K2UTe3 (C2/m): theory against experiment

Volume. Calculations give 37.33 Å³/atom with r2SCAN+rVV10 and 38.85 Å³/atom with PBE. Measurements give 37.38 Å³/atom (diffraction).